Calculated properties

When dimorphite (As4S3) is calculated with OFR2, Reuss's bound, as under hydrostatic pressure, the B0 is 10 GPa. When it is measured, the bulk modulus is 17 GPa (dimorphite, isothermal, static compression).
When 1T-HfTe2 (P-3m1) is calculated with PBE0, the cell parameter a is 4.002 angstrom and the lattice constant c is 7.155 angstrom. As measured, HfTe2 (P-3m1) has a = 3.949, c = 6.651 Å (octahedral coordination).
When Ru2VSi (Fm-3m) is calculated with DFT (LDA), the V spin moment is 0.60 Bohr magnetons.
When USi3 (Pm-3m) is calculated with AM05, the cell parameter a is 3.969 angstrom. In experiments on it, a = 4.035 Å (Cu3Au type).
We ran BLYP on WOF4 (P-1) (remark: it relaxed far from the starting structure) and found that its cell parameter a is 10.144 angstrom, its b is 12.898 angstrom, its lattice constant c is 13.102 angstrom, its α is 111.55 degrees, its crystallographic angle β is 86.10 degrees and its lattice angle γ is 87.89 degrees.
We ran r²SCANh on FeGa3 (P4_2/mnm) and found that its volume is 15.3 Å^3/atom. In the lab, FeGa3 (P42/mnm) shows a volume of 16.12 Å³/atom (diffraction).
We ran DFT-PBEsol on marcasite FeTe2 (Pnnm) and found that its formation enthalpy is -0.24 eV per atom. As measured, FeTe2 (Pnnm) has a formation enthalpy of -17.3 kcal/mol (ε, 298 K).
We ran vdW-DF2 on cubic InAs (F-43m) and found that its formation enthalpy is -0.24 eV per atom. In the lab, it shows a formation enthalpy of -57.7 kJ/mol (ZnS type, 298 K).
When tetragonal BiOCl (P4/nmm) is calculated with DFT-PBE, the volume is 20.8 Å^3/atom. In experiments on it, the volume is 18.59 Å³/atom (diffraction).
We ran r²SCAN, corrected for spin-orbit coupling on WAl4 (Cm) and found that its formation enthalpy is -0.14 eV per atom.
We ran BLYP on Mg2Si (Fm-3m) and found that its B0 is 50 GPa. Experimentally, it has a bulk modulus of 55 GPa.
When α-CsCl (Pm-3m) is calculated with optB86b-vdW (remark: without LO-TO splitting), the highest optical phonon frequency at Γ is 102 cm⁻¹. Measurements on CsCl (Pm-3m) find a highest zone-centre phonon of 101 cm⁻¹ (film, far-infrared transmission).
When rocksalt NaBr is calculated with rev-vdW-DF2, the longitudinal velocity of sound is 3.47 km/s, the transverse sound velocity vt is 2.00 km/s and the Debye temperature is 221 K. In the lab, it shows a longitudinal speed of sound of 3.284 km/s (298 K), a transverse speed of sound of 1.885 km/s (298 K) and a Debye temperature of 225 K (rocksalt, calorimetric, low-temperature limit).
When TlAsSe2 (P2_1/c) is calculated with OFR2, the formation enthalpy is -0.25 eV per atom.
When defect chalcopyrite CdIn2Te4 (I-4) is calculated with MS2, the cell parameter a is 6.296 angstrom and the lattice constant c is 12.499 angstrom. As measured, CdIn2Te4 (I-4) has a = 6.205, c = 12.401 Å (X-ray diffraction).
When MgCr2O4 (Fd-3m) is calculated with r²SCAN+D3, the cell parameter a is 8.308 angstrom. Experimentally, it has a = 8.333 Å (picrochromite, spinel, 299 K, X-ray diffraction).
When CaSiN2 (Pbca) is calculated with revTPSS, the formation enthalpy is -1.30 eV per atom.
When C (Fd-3m) (structure relaxed at the r²SCAN level) is calculated with DFT-HSE06 (remark: on the structure from r²SCAN), the high-frequency dielectric constant is 5.59. When it is measured, the electronic permittivity is 5.7 (diamond, from n squared).
When LiI (Fm-3m) is calculated with DFT-PBEsol, the elastic stiffness constant C33 is 42.3 GPa, the elastic stiffness constant C44 is 15.0 GPa and the elastic stiffness constant C66 is 15.0 GPa. As measured, it has a C44 of 14.07 GPa (NaCl structure, single crystal, 298 K, adiabatic, ultrasonic).
We ran G0W0 from PBE on tetragonal TlS (I4/mcm) (structure relaxed with r2SCAN+rVV10) and found that its theoretical Eg^dir is 1.61 eV. When TlS (α-NaFeO2 type, R-3m) is measured, the optical gap is 1.0 eV (normal conditions, approximate, optical absorption).
We ran DFT-r2SCAN on wurtzite CdS (remark: of the electrons alone, at long wavelengths) and found that its refractive index (RI) is 2.32 and its Δn is 0.0149. When CdS (P63mc) is measured, the refractive index is 2.5 (visible spectrum) and the size of the birefringence is 0.023 (cadmium yellow pigment).
We ran optB86b-vdW on K2EuGeSe5 (P2_1/c) (remark: in its own antiferromagnetic order) and found that its total magnetic moment per atom is 0.00 μ_B/atom.
When CdSb (Pbca) is calculated with optB88-vdW, the cell parameter a is 6.607 angstrom, the b is 8.371 angstrom and the lattice constant c is 8.674 angstrom. As measured, it has a = 6.47 Å (300 K, on the paper's own axes).
We ran PBE0 on cubic Na2S and found that its volume is 23.1 Å^3/atom. As measured, it has a volume of 23.39 Å³/atom (diffraction).
When Na2CdGe2S6 (Cc) is calculated with SCAN, the volume is 24.1 Å^3/atom. Experimentally, it has a volume of 23.99 Å³/atom (296 K, diffraction).
When paraelectric SbSI (Pnma) is calculated with revPBE+D3, the effective isotropic shear modulus μ is 17.0 GPa, the E (polycrystalline average) is 42.0 GPa, the aggregate Poisson's ratio is 0.237, the elastic stiffness constant C11 is 45.4 GPa, the elastic stiffness constant C12 is 14.3 GPa and the elastic stiffness constant C13 is 9.5 GPa.
When LaB4 (P4/mbm) is calculated with PET-OMATPES (a learned potential that was trained on r²SCAN), at its own relaxed structure and not DFT's, the volume is 11.2 Å^3/atom. As measured, it has a volume of 11.21 Å³/atom (diffraction).
When Lu5Sn3 (P6_3/mcm) is calculated with PBE0, the formation enthalpy is -0.76 eV per atom.
We ran PBE+D3 on tetragonal TlInSe2 and found that its volume is 27.7 Å^3/atom. As measured, it has a volume of 27.90 Å³/atom (diffraction).
We ran DFT-PBE on defect chalcopyrite HgIn2Te4 and found that its theoretical Eg^dir is 0.53 eV. When HgIn2Te4 (I-4) is measured, the band gap is 0.86 eV.
We ran DFT (LDA) on δ-AlO(OH) (Pmn2_1) and found that its formation enthalpy is -2.66 eV per atom. When AlO(OH) (boehmite, Cmcm) is measured, the formation enthalpy is -990.4 kJ/mol (298.15 K).
When FeBr2 (P-3m1) is calculated with r²SCAN+D4, with HSE06's ε∞, the static k value is 19.6.